Calculations on antifluorite Mg2Sn (space group Fm-3m) (at 2 GPa) with PBE yield a volume per atom of 25.2 Å³ per atom. Experimentally, Mg2Sn (Fm-3m) at ambient pressure has a volume of 25.80 Å³/atom (diffraction).
With LDA, we obtain for AgIn$_4$ (space group P$\bar{6}$m2) a calculated bandgap of 0.00 eV.
With PBE, we obtain for Al$_3$Cu$_2$ (space group P$\bar{3}$m1) a volume per atom of 15.0 Å³ per atom.
With rSCAN, we obtain for K$_3$CoF$_6$ (space group Fm$\bar{3}$m) ((001)-plane biaxial strain: +1.5%) a largest on-site spin moment of 3.240 μB.
Calculations on La$_2$Sc$_2$SnSi (space group I4mm) ((001)-plane biaxial strain: -0.5%) with PBEsol yield a strain component in the direction normal to (001) of 0.318 %.
With LDA, we obtain for AlGa$_3$As$_4$ (space group Cc) a heat of formation of -0.34 eV atom⁻¹.
With LDA, we obtain for Nowotny–Juza LiZnN (remark: without LO-TO splitting) a maximum zone-center phonon frequency (no LO-TO splitting) of 496 cm^-1.
Calculations on Y$_2$Mn$_2$O$_7$ (space group Fd$\bar{3}$m) with LDA (remark: doubtful: it includes the strain energy of another functional's geometry) yield a heat of formation of -3.00 eV atom⁻¹.
Calculations on Na$_2$PdBr$_3$Cl (space group Amm2) with PBEsol yield a heat of formation of -1.16 eV atom⁻¹.
With EAM (force field), we obtain for Fe5Co4Pt2Ni3 (space group P4mm) a volume per atom of 11.5 Å³ per atom.
Calculations on W2ReO9 (space group Cmmm) with PET-OMAD-S (machine-learned potential) yield a minimum optical phonon frequency ω$_{min}$ at the Γ point (imaginary modes negative) of -54.63 cm^-1.
Calculations on Pd$_5$NiGe$_3$ (space group Amm2) ((001)-plane biaxial strain: -2.4%, cell clamped out of plane) with r2SCAN yield a calculated bandgap of 0.00 eV.
Calculations on PbGe4Se3Te2 (space group R3m) with LDA yield a calculated lowest direct bandgap of 0.312 eV.
With PBE, we obtain for CoNi$_2$Si$_6$ (space group I4/mmm) ([100] axis strained uniaxially by -1%) a near-Fermi-level density of states (DOS, window half-width ≈ 0.2 eV) of 0.170 states/eV per atom, a strain energy E$_s$ of 0.803 meV atom⁻¹ and a tension-positive uniaxial stress of -1.888 GPa.
Calculations on Cu$_2$O (space group R$\bar{3}$m) ([1$\bar{1}$00] axis strained uniaxially by +2.4%) with PET-OMAD-S (machine-learned potential) yield a strain energy E$_s$ of 0.192 meV atom⁻¹ and a tension-positive uniaxial stress of 0.116 GPa.
Calculations on ZnSiN$_2$ (space group R3m) ((0001)-plane biaxial strain: -1%) with PBE yield an a of 3.055 Å, a length of lattice vector c of 15.77 Å, a volumetric mass density of 4.750 g/cm3, an average nearest-neighbor distance of 1.784 Å, a minimum distance from Zn to its nearest neighbors of 1.946 Å and a longest Zn–X distance (X = first-shell neighbor) of 2.129 Å.